Calculated properties

ZrN (zirconium nitride), thin (10-10)-oriented layer, slab thickness of about 8 Å
functional: LDA
mean density of states in a window of roughly ±0.2 eV centred on E_F: 0.387 states/eV per atom

Zn2Cd6S3Se5 in Cm
functional: r2SCAN
hole conductivity effective mass (directional harmonic mean): 0.346 m₀

Cu4BiAs2PS4 in Pm
functional: LDA
remark: doubtful: it includes the strain energy of another functional's geometry
heat of formation: -0.2 eV/atom

TaNb2AsP2 in Cm
functional: MACE-MPA-0 (machine-learned potential)
G_VRH: 113.1 GPa
Young's modulus (Voigt–Reuss–Hill average): 286.9 GPa
highest Γ-point phonon frequency of the simulation cell: 323.4 cm^-1
enthalpy of mixing ΔH_mix from the Cm end members Nb3AsP2 and Ta3AsP2: 0.027 meV/atom
VRH Poisson's ratio: 0.269
longitudinal wave velocity of the polycrystalline aggregate: 6.439 km/s

silicon-I(1 1 1) surface, 15.7 Å slab, dangling bonds saturated with H
functional: HSE06@PBE
computed smallest valence-to-conduction band gap at the same k-point: 2.349 eV
lab value: bulk Si (diamond, Fd-3m): smallest direct gap = 3.4 eV (approximate)

BaSeS(0 1 0) surface in Cc, slab thickness = 7.2 Å
functional: PBEsol
surface energy: 0.6 J/m2

B82-Zr2Al, neutral Al antisite on the Zr site (14-fold site), 36-atom simulation cell, Zr-rich chemical potentials
functional: PBEsol
formation enthalpy: 0.7 eV

GeSSe, neutral Se antisite on the S site in a sheet, supercell size: 48 atoms
functional: PBE
remark: doubtful
VBM depth below vacuum: 6.0 eV

MgSiO3 (magnesium metasilicate) in C2/m
functional: MACE-MPA-0 (machine-learned potential)
remark: without LO-TO splitting
highest optical phonon frequency at Γ: 951 cm^-1
lab value: MgSiO3 (R-3): highest zone-centre phonon = 802 cm⁻¹ (powder, 293 K, Raman spectroscopy)

Sn3SSe5, P atom occupying a Se lattice site (site 4 of 5) in a sheet, site fraction 1/15
functional: HSE06
remark: doubtful
net spin magnetization integrated over the cell: 1 Bohr magnetons

In2S3 (indium sulfide) in R-3c, (0001) face, slab thickness = 5.9 Å
functional: PET-OMat-S (machine-learned potential)
surface energy: 0.2 J/m2

In (indium) in Im-3m, (1 1 1) face, slab thickness = 18.7 Å
functional: PET-OMAD-S (machine-learned potential)
surface energy: 0.5 J/m2
lab value: In (I4/mmm): mean surface energy = 0.6 J/m²

Au3AgIn in P3m1, neutral Au vacancy (next to 2 Ag, 6 Au and 3 In), 30-atom cell, from the pure elements
functional: r2SCAN+rVV10
remark: doubtful: it includes the strain energy of another functional's geometry
formation enthalpy: 0.8 eV

CaMn2Si4O12 in C2, neutral O vacancy defect (site 2 of 6), 38-atom cell, chemical potentials of the pure elements
functional: PBEsol
formation enthalpy: 5.6 eV

Cs2NiO2(1 1 0) surface in I4/mmm, slab thickness = 6.2 Å
functional: PBE+U
largest single-site spin moment (m_max): 1.436 Bohr magnetons

In5Sb4Bi(11-20) surface in R3m, slab thickness = 4.6 Å
functional: PBE+D3
remark: doubtful: it includes the strain energy of another functional's geometry
surface energy: 0.4 J/m2

HfTiVN3 in P3m1, neutral vanadium vacancy defect, supercell size: 24 atoms
functional: PBEsol
average outward movement of the atoms coordinating the defect site: 0.053 angstrom
max. displacement of host atoms: 0.087 angstrom

TiSi3C4(11-20) surface in P3m1, slab thickness = 7.8 Å
functional: PBEsol
VBM depth below vacuum: 4.9 eV

WMoSe2Te2 in P3m1, Sb substituting for Se (next to 3 W), 1 in 8
functional: PBE+D3(BJ)
computed widest gap in the density of states around E_F: 0.267 eV
computed HOMO-LUMO gap: 0.000 eV

BN (boron nitride) in P-6m2, atomically thin sheet, 1L nanosheet
functional: PET-MAD-S 1.6 (machine-learned potential)
remark: doubtful: it includes the strain energy of another functional's geometry
heat of formation: -1.4 eV/atom

Co2RuNi2Si10 in Imm2
functional: r2SCAN+rVV10
mean density of states in a window of roughly ±0.4 eV centred on E_F: 0.274 states/eV per atom

PbSiCS in R3m
functional: PBE+D3(BJ)
heat of formation: 0.4 eV/atom

VWN2(1 0 0) surface in Imm2, slab thickness = 8.4 Å
functional: PBEsol
electron work function: 4.5 eV

Sc3AlN4 in P-43m
functional: PBE
cell volume per atom: 14 A^3/atom

HfSbCl in P3m1
functional: LDA
mean density of states in a window of roughly ±0.2 eV centred on E_F: 0.551 states/eV per atom

Pb2SSe(11-20) surface in R-3m, slab thickness = 8.5 Å
functional: LDA
remark: doubtful: it includes the strain energy of another functional's geometry
surface energy: 0.4 J/m2

Ta2NbN3 in P-6
functional: PBEsol
cell length a: 5.187 angstrom
c lattice constant: 2.896 angstrom

MnCr2S4 (manganese thiochromite) in I41/amd, neutral Cr antisite on the Mn site, supercell size: 28 atoms
functional: SCAN
remark: doubtful
net spin magnetization integrated over the cell: 42.95 Bohr magnetons

Y3AlN4 in P-43m
functional: r2SCAN
remark: doubtful: it includes the strain energy of another functional's geometry
heat of formation: -1.5 eV/atom

Ca2Au2Pb(1 0 0) surface in P4/mbm, slab thickness = 4.0 Å
functional: r2SCAN
electron work function: 3.3 eV

beta-silicon nitride(0001) surface, slab thickness = 4.4 Å
functional: optB88-vdW
VBM depth below vacuum: 6.0 eV

Bi3SbSe2Te4 in Cm, sheet, 2 layers
functional: HSEsol
remark: doubtful
electron affinity χ: 5.2 eV